Na1 S2 Sn1 (space group Imma, orthorhombic) / PBEsol / density: 3.993 g/cm³ / mean distance to the nearest neighbour: 2.699 Å / lattice constant a: 7.687 Å / lattice constant b: 11.13 Å / lattice constant c: 8.001 Å
Mn1 Ni1 P2 S6, free-standing 2D crystal / PBE / electron affinity: 5.11 eV
Ba1 Ca1 O6 Ti2 (space group Cmcm, orthorhombic) / rigid-ion Morse (force field) (remark: doubtful) / volume: 12.1 Å³/atom
Au / PBE / elastic constant C44: 26.75 GPa / Poisson's ratio (Hill average): 0.436 / longitudinal speed of sound in a polycrystal: 3.014 km/s / transverse speed of sound in a polycrystal: 1.013 km/s / elastic Debye temperature: 131.1 K; vs experiment: C44 42 GPa (fcc, 298 K), Poisson's ratio 0.42 (fcc), longitudinal speed of sound 3240 m/s (293 K, hard drawn), transverse speed of sound 1200 m/s (293 K, hard drawn), Debye temperature 170 K (fcc)
Al1 In1 Sb2 (space group P4̄m2, tetragonal), under an applied pressure of 4 GPa / LDA / change in volume: -6.356 %
Br1 Hg1 (space group I4/mmm, tetragonal), +3.38% [110]/[001] shear strain / r2SCAN+D3(BJ) / mean distance to the nearest neighbour: 2.589 Å / shortest distance from Br to its first shell of neighbours: 2.589 Å / longest distance from Br to its first shell of neighbours: 2.589 Å
In3AlGa2P6 (space group P31m), +1% biaxial strain in the (0001) plane / PBE+D4 / calculated smallest direct gap: 0.931 eV
O2 Sn1 (space group P3₂21, trigonal) / PET-OMAD-S (machine-learned potential) / volume: 16.5 Å³/atom; vs experiment: O2 Sn1 (P42/mnm): volume 11.92 Å³/atom (diffraction)
SiPH6F, sheet / PBEsol (remark: doubtful) / electron affinity: 2.35 eV
Nb1 S1 Se1, free-standing 2D crystal / PBE / density of states within about 0.2 eV of the Fermi level: 0.932 states/eV per atom
Ge5 Hf1 N8 (space group Pm, monoclinic) / PET-OMAD-S (machine-learned potential) / volume: 13.1 Å³/atom
Cd1 Se2 Sn1 (space group P4mm, tetragonal) / rev-vdW-DF2 / mean distance to the nearest neighbour: 2.771 Å / lattice constant a: 5.253 Å / lattice constant c: 3.947 Å / mean distance from the Se site to its 4 nearest neighbours: 2.835 Å
In1 Te1, free-standing 2D crystal / PBE0@PBE / calculated smallest direct gap: 2.642 eV
In1 Pt5 Si1 (space group P4/mmm, tetragonal) / PBEsol / density of states within about 0.2 eV of the Fermi level: 0.439 states/eV per atom
Cd2 Th1 (space group P6/mmm, hexagonal) / MACE-MPA-0 (machine-learned potential) / formation energy: -0.19 eV/atom
K1 Ni2 Se2 (space group I4/mmm, tetragonal) / PBEsol (remark: without LO-TO splitting) / highest zone-center phonon frequency: 234 cm-1